Calculations on Sn2Ge2Se2STe [Pm] with rVV10 yield an average volume per atom of 27.9 Å³/atom.
With GGA-PBEsol, we obtain for Ca2AuO2Br [R-3m] a computed E_gap of 2.79 eV.
With GGA-PBEsol, we obtain for CaSn3PbS5 [Imm2] an average volume per atom of 24.0 Å³/atom.
With HSE, we obtain for Zn2PN3 [Cmc21] a computed E_gap of 4.19 eV. Measurements on it find a band gap of 3.8 eV (powder, 295 K, diffuse reflectance).
Calculations on Sr4N2HCl [R-3m] with r²SCAN yield a heat of formation of -1.23 eV/atom.
Calculations on Ba2CN2Br2 [C2/m] (-1.5% biaxial strain in the (001) plane, other dimensions held) with HSE yield a computed minimum direct energy gap of 5.308 eV.
With LDA, we obtain for CsHgZn3As3 [Pmm2] (remark: doubtful: it includes the strain energy of another functional's geometry) a heat of formation of -0.17 eV/atom.
With r²SCAN, we obtain for Mg6ZnSe3Te4 [R3m] an average volume per atom of 29.7 Å³/atom.
Calculations on PbZn4Se3Te2 [R3m] (lattice parameters set to CdZn4Se3Te2 values) with PET-MAD-S 1.6 (machine-learned potential) yield a frequency of the lowest Γ-point optical mode (negative values denote imaginary frequencies) of -31.39 cm⁻¹.
Calculations on Ga8PAs6Sb [R3m] with r²SCAN (remark: without LO-TO splitting) yield a highest phonon wavenumber at q = 0 (without LO–TO splitting) of 364 cm⁻¹.
Calculations on RuSi (ruthenium monosilicide) [P2_1/c] with r2SCAN+SOC yield a DOS within ~0.2 eV of E_F of 0.476 states/eV per atom.
Calculations on LiTlTiF6 [P312] with r²SCAN (remark: without LO-TO splitting) yield a highest phonon wavenumber at q = 0 (without LO–TO splitting) of 597 cm⁻¹.
With r2SCAN+D3(BJ), we obtain for Hf3S2 [I4/mmm] a heat of formation of -1.36 eV/atom.
Calculations on Y4AsSbBi2 [P2/m] with TM (remark: doubtful: it includes the strain energy of another functional's geometry) yield a heat of formation of -1.17 eV/atom.
With r²SCAN, we obtain for MgTiNiCu [F-43m] a DOS within ~0.2 eV of E_F of 0.797 states/eV per atom, a mean carrier speed at the Fermi energy of 3.423 10⁵ m/s, a Drude ħω_p (rms average over x, y and z) of 4.480 eV and a ρ_0λ averaged over transport directions of 9.395 10⁻¹⁶ Ω m².
With r²SCAN, we obtain for BaYAu2 [P4/mmm] a mean carrier speed at the Fermi energy of 4.711 10⁵ m/s, a Drude ħω_p (rms average over x, y and z) of 4.481 eV, a Drude plasma frequency for light polarized in the basal plane of 4.517 eV, a c-axis Drude plasma frequency of 4.409 eV, a ρ_0λ averaged over transport directions of 13.12 10⁻¹⁶ Ω m² and a basal-plane resistivity scaling figure of merit (ρ_0λ) of 12.87 10⁻¹⁶ Ω m².
Calculations on Ba2O8IBr3 [C2] with SOGGA yield an average high-frequency dielectric constant of 3.628 and a directionally averaged long-wavelength refractive index of 1.905.
With GFN1-xTB (tight binding), we obtain for GaAl2BAs4 [Amm2] an average volume per atom of 20.0 Å³/atom.
Calculations on BaMn2Bi2 [I4/mmm] with r²SCAN yield a total magnetic moment per atom of 0.00 μB/atom.
Calculations on Sb3Se2 [R-3m] (-3.6% biaxial strain in the (0001) plane, other dimensions held) with r²SCAN yield a frequency of the lowest Γ-point optical mode (negative values denote imaginary frequencies) of 38.67 cm⁻¹.
Calculations on Ca2NiPd [Fm-3m] with LDA yield an average volume per atom of 19.1 Å³/atom.
Calculations on ilmenite-type zinc metagermanate with HSE03 yield an ω_max(Γ) of the simulation cell of 717.9 cm⁻¹.
Calculations on ZrSn3S7Se [R3m] with GGA-PBEsol yield a computed minimum direct energy gap of 0.538 eV.
With SCAN+rVV10, we obtain for L12 Ni3Sn [Pm-3m] (+1.6% uniaxial strain parallel to [001]) an average volume per atom of 12.4 Å³/atom. As measured, unstrained Ni3Sn (Pm-3m) has a volume of 13.03 Å³/atom (diffraction).
Calculations on BaZn2GaSn [I4mm] with r²SCAN yield a DOS within ~0.2 eV of E_F of 0.323 states/eV per atom, a Drude ħω_p (rms average over x, y and z) of 4.590 eV, a Drude plasma frequency for light polarized in the basal plane of 4.783 eV, a c-axis Drude plasma frequency of 4.177 eV, a ρ_0λ averaged over transport directions of 18.48 10⁻¹⁶ Ω m² and a basal-plane resistivity scaling figure of merit (ρ_0λ) of 18.20 10⁻¹⁶ Ω m².
With mTASK, we obtain for Sr3STe2 [P-3m1] a m_h* (harmonic average over directions) of 0.536 mₑ.
With HSE, we obtain for Li2CdI4 [P-42m] (biaxial ε_∥ = +1.2%, (001) plane) a computed minimum direct energy gap of 3.643 eV.
Calculations on SrNiRuGe2 [I-4m2] (biaxial ε_∥ = -1.5%, (001) plane) with r²SCAN yield a lattice strain perpendicular to the (001) planes of 2.170 %.
With LDA, we obtain for MoHgInF6 [P312] (remark: doubtful: it relaxed to a cell whose proportions differ from the given one's by over 8%) a total magnetic moment per atom of 0.11 μB/atom.
With r²SCAN, we obtain for Ag2ZnGeSeTe3 [Cm] (remark: without LO-TO splitting) a highest phonon wavenumber at q = 0 (without LO–TO splitting) of 236 cm⁻¹.
With PET-OMAD-S+D3(BJ) (machine-learned potential), we obtain for Ba6SSe3Te2 [C2/m] an average volume per atom of 35.4 Å³/atom.
Calculations on SbGaO2S [P4mm] with r²SCAN yield an electron effective mass of 0.33 mₑ.